Computed values

Sb2S3 in P-1, #2 by M06-SX => calculated bandgap 2.69 eV; vs observed: Sb2S3 (orthorhombic stibnite, Pnma): band gap 1.7 eV (single crystal, optical absorption)
Pb3SnS4 in C2/m, #12, under biaxial strain of +1.5% in the (001) plane by r2SCAN+SOC => calculated bandgap 0.00 eV
Ag2POF5 in Imm2, on the lattice of Ag2AsOF5 by evGW0@r2SCAN => calculated bandgap 5.61 eV
Ti2NbGe6 in C222 by DFT-r2SCAN => formation energy per atom -0.38 eV atom⁻¹
Pd2Te in P63/mmc, #194 by DFT-PBEsol => atomic volume 18.9 Å³ per atom
TiAl2Si in I-4m2, #119, at the lattice parameters of ZrAl2Si by DFT-PBEsol (remark: doubtful) => electron-phonon resistivity at 300 K 58.0 μΩ cm
Ba3InO in Pm-3m, +3% biaxial strain in the (001) plane, other dimensions held by DFT-PBEsol (remark: doubtful) => E_strained − E_unstrained 13.23 meV per atom
MnHgSeTe in Cm by DFT-HSE06 => hole effective mass m_h* harmonically averaged over directions 0.290 m0, maximum local spin moment 4.588 μ_B
W2IrRh in I4/mmm, #139 by DFT-r2SCAN => formation energy per atom -0.23 eV atom⁻¹
CsTlInNbTe4 in I222, #23 by DFT-r2SCAN => softest optical mode frequency at q = 0 (negative if unstable) 19.02 cm⁻¹, ⟨ε_∞⟩ 7.866, direction-averaged n(0) 2.805
Ba4MgIn in P4/mmm, #123 by SCAN+rVV10 (remark: doubtful) => D(E) averaged from about 0.2 eV below to about 0.2 eV above E_F 0.754 states/eV per atom
MgTe in Fm-3m by GW (G₀W₀@r2SCAN) => calculated bandgap 1.51 eV; vs observed: MgTe (phase not stated): band gap 3.49 eV